Simulation summary

Formula	Space group	Case	Theory	Result	lab value
ordered KBr0.75Cl0.25	Im-3m, No. 229	-	WC	calculated Eg 4.21 eV	-
CoNiAl2	P4/mmm, No. 123	+3% biaxial strain in the (001) plane	DFT (PBEsol)	density of states within about 0.2 eV of the Fermi energy 0.479 states/eV per atom; average vF 4.683 10⁵ m/s; near-EF spin polarization 22.08 %; maximum local spin moment 0.484 μB; ⟨σ∥⟩ (tension positive) 4.496 GPa	-
CoPt2Ni	Pmmm, No. 47	-	optB88-vdW	calculated Eg 0.00 eV	-
zinc-blende cadmium sulfide	F-43m, No. 216	at 3 GPa	Stillinger-Weber (force field)	cell volume per atom 23.7 Å^3/atom	CdS (F-43m) at ambient pressure: volume 24.81 Å³/atom (diffraction)
ErNb	P-6m2	-	PET-OMat-S (machine-learned potential)	lowest optical phonon frequency at Γ (imaginary shown as negative) 62.62 1/cm	-
Cd4FeGaO7	P6_3/mmc, No. 194	-	PBE+U	maximum local spin moment 4.300 μB	-
Ni3Pt	Fm-3m	-	DFT-LDA	density of states within about 0.2 eV of the Fermi energy 1.913 states/eV per atom; average vF 2.186 10⁵ m/s; maximum local spin moment 0.000 μB	-
MgIr2O4	Fd-3m, No. 227	+3% biaxial strain in the (001) plane	PET-OMAD-S (machine-learned potential)	cell volume per atom 11.7 Å^3/atom	-
TiReSe4	P-6m2	-	PBE+D3(BJ)	theoretical density 7.535 g cm⁻³; average nearest-neighbor distance 2.533 Å; cell parameter a 3.393 Å; lattice parameter c 12.15 Å; average distance from the Ti site to its 6 nearest neighbors 2.545 Å	-
TaNbC	P3m1	-	DFT (PBE)	cell volume per atom 14.1 Å^3/atom	-
ordered Hf0.5Zr0.5Se2	P-3m1, No. 164	+1.2% shear strain between [1-100] and [11-20]	PBE+D3(BJ)	lowest optical phonon frequency at Γ (imaginary shown as negative) 26.61 1/cm	-
Ge2AsScO5	P3m1	on the lattice of Ge2SbScO5	SCAN	density of states within about 0.2 eV of the Fermi energy 0.272 states/eV per atom	-